Simulation summary

[DFT (LDA)] Cd₃ZnTe₂Se₂ (Cmm2), +1.5% [010] uniaxial strain: reciprocal of the direction-averaged inverse hole effective mass = 0.124 m₀, strain energy = 0.966 meV/atom, uniaxial stress (tension positive) = 0.769 GPa
[MACE-MPA-0 (machine-learned potential)] silver selenide (Fm-3m): volume per atom = 22.2 Å3/atom [experiment: Ag2Se (P212121): volume = 19.80 Å³/atom (diffraction)]
[GFN1-xTB (tight binding)] WMo₂S₆ (Cm): theoretical energy gap = 1.30 eV
[WC] NbS₂Cl₂ (C2/m): reciprocal of the direction-averaged inverse hole effective mass = 2.168 m₀
[DFT-PBE] NaLiSe (F-43m): lattice parameter a = 6.493 Å, density = 2.643 g/cm3, mean nearest-neighbour (NN) spacing = 2.811 Å, smallest first-neighbour distance of sodium = 2.811 Å, distance from Na to its farthest first-shell neighbor = 2.811 Å
[DFT (LDA)] CdSnO2 (P4mm), on the lattice of MgSnO2: theoretical energy gap = 0.33 eV
[DFT-PBEsol] Co2PtNi2 (R3m), -1.2% biaxial strain in the (0001) plane: lattice parameter a = 2.532 Å, c-axis length = 30.88 Å, density = 12.50 g/cm3, mean nearest-neighbour (NN) spacing = 2.452 Å, smallest first-neighbour distance of platinum = 2.532 Å, distance from Pt to its farthest first-shell neighbor = 2.662 Å
[SCAN] RuNi (R-3m), biaxial ε∥ = +1.6%, (0001) plane: near-Fermi-level density of states (DOS, window half-width ≈ 0.2 eV) = 1.086 states/eV per atom, Fermi velocity averaged over the Fermi surface = 4.445 10⁵ m/s